DFT results

* BaGeZr2O6 (Pmm2): r2SCAN0 calculated VBM–CBM gap 5.47 eV
* ordered Sn0.625Ge0.375O (Imm2), under biaxial strain of +2.25% in the (001) plane, other dimensions fixed: rVV10 calculated VBM–CBM gap 1.00 eV
* stannite-type Cu2FeSnSe4: AM05 calculated VBM–CBM gap 0.00 eV [experiment: Cu2FeSnSe4 (I-42m): band gap 1.16 eV (nanostructure, UV-vis absorption)]
* intermetallic NiW (P4/mmm): AM05 calculated VBM–CBM gap 0.00 eV
* magnesium titanium oxide (MgTi4O8) (R-3m): rSCAN calculated VBM–CBM gap 0.00 eV
* niobium tantalum oxide (NbTa2O6) (P-3m1), -2.4% equibiaxial strain in (0001): revPBE calculated VBM–CBM gap 0.00 eV
* M-YTaO4 (C2/c): DFT-LDA calculated VBM–CBM gap 3.78 eV [experiment: optical gap 5.0 eV (single crystal, absorption edge from Tauc plots of polarized transmittance)]
* aluminum gallium oxide (AlGaO3) (R3c), +3.6% equibiaxial strain in (0001): PBE0 calculated VBM–CBM gap 5.94 eV [experiment: AlGaO3 (alloy, R-3c): band gap 6.45 eV (film, XPS energy-loss onset)]
* Y2ScInN4 (P2/m): HSE03 calculated VBM–CBM gap 1.63 eV
* NaY2FeO6 (R-3), -1.5% uniaxial strain along [0001]: GGA-PBEsol calculated VBM–CBM gap 0.75 eV
* NiCoB (Fmmm): DFT-LDA calculated VBM–CBM gap 0.00 eV
* strontium aluminum niobium oxide (Sr2AlNbO6) (P4/mmm): DFT-LDA calculated VBM–CBM gap 0.45 eV
* zirconium tin selenide (ZrSnSe4) (P2/m), fixed TiSnSe4 cell: r2SCAN+rVV10 calculated VBM–CBM gap 0.00 eV
* Au2Ga2SeTe3 (Fmm2): GGA-PBE calculated VBM–CBM gap 0.00 eV
* In3NSb2 (Immm), P = 1.5 GPa: DFT-LDA calculated VBM–CBM gap 0.00 eV
* ordered Si0.5Ge0.5 (R-3m): DFT-LDA calculated VBM–CBM gap 0.32 eV [experiment: Si0.5Ge0.5 (alloy, amorphous): optical gap 1.43 eV (film, hydrogenated a-Si,Ge:H, about 50 at.% Ge, magnetron sputtered, Tauc plot)]